Computed values

Calculations on Tl(NO3)3 [R-3c] with HSE06 yield a calculated VBM–CBM gap of 3.01 eV.
Calculations on NaSrNb3Te3O18 [P-3m1] with r2SCAN yield a calculated VBM–CBM gap of 1.77 eV.
Calculations on Be7Si2O11 [C222] with r2SCAN yield a calculated VBM–CBM gap of 7.12 eV.
Calculations on Cr₂BC [Cmcm, #63] with r2SCAN yield a calculated VBM–CBM gap of 0.00 eV.
With HSE06, we obtain for Ac₂Ni₂HfSb₂F₄ [P-3m1, #164] a calculated VBM–CBM gap of 0.00 eV.
Calculations on TaO₂ (tantalum dioxide) [Immm, #71] with HSE06 yield a calculated VBM–CBM gap of 1.59 eV. Experiment gives TaO2 (P42/mnm) a band gap of 0.3 eV (film, spectroscopic ellipsometry).
Calculations on BaCuScS₃ [Cmcm, #63] with HSE06 yield a calculated VBM–CBM gap of 1.77 eV. Experiment gives it a band gap of 2.06 eV (powder, diffuse reflection spectroscopy).
With HSE06, we obtain for AgCuI₂ [I-42d, #122] a calculated VBM–CBM gap of 2.43 eV.
With r2SCANh, we obtain for TlGaO₃ [P6₃/mmc, #194] a calculated VBM–CBM gap of 1.64 eV.
Calculations on BiFeInTe4 [P3m1] with r2SCAN+rVV10 yield a calculated VBM–CBM gap of 0.66 eV.
Calculations on FePdSi [Pnma, #62] with r2SCAN yield a calculated VBM–CBM gap of 0.00 eV.
With r2SCAN+rVV10, we obtain for ScMn3P3 [P-31m] a calculated VBM–CBM gap of 0.47 eV.
Calculations on Sr₂MnRuO₆ [P2/c, #13] with HSE06 yield a calculated VBM–CBM gap of 0.00 eV.
With r2SCAN, we obtain for SrNi4CuSi3 [Cmcm] a calculated VBM–CBM gap of 0.00 eV.
Calculations on AlN (aluminum nitride) [P6₃/mmc, #194] with DD-r2SCANH yield a calculated VBM–CBM gap of 7.20 eV. Experiment gives AlN (wurtzite, P63mc) a band gap of 6.2 eV (298 K).
Calculations on Cr₃ReO₈ [P-3m1, #164] with HSE06 yield a calculated VBM–CBM gap of 1.00 eV.
With HSE06, we obtain for AgZnAs [F-43m, #216] a calculated VBM–CBM gap of 0.00 eV.
With r2SCAN+rVV10, we obtain for LiCuMgSnSe₄ [I-4, #82] a calculated VBM–CBM gap of 0.90 eV.
With r2SCANh, we obtain for Sr2Ga4Al2O11 [R-3c] a calculated VBM–CBM gap of 4.78 eV.
With r2SCAN+rVV10, we obtain for LaCu(CO₃)₂ [Pbcn, #60] (without spin polarization) a calculated VBM–CBM gap of 3.31 eV.
Calculations on FeOsO₄ [C2/m, #12] with r2SCAN+U yield a calculated VBM–CBM gap of 0.00 eV.
Calculations on Cu₃Al₂₀Sb₂₁ [P3, #143] with HSE06 yield a calculated VBM–CBM gap of 1.38 eV.
Calculations on Cu₃Zn₂O₅ [P2, #3] with r2SCAN yield a calculated VBM–CBM gap of 0.41 eV.
With HSE06, we obtain for MgMn₃Te₄ [P4/nmm, #129] a calculated VBM–CBM gap of 0.76 eV.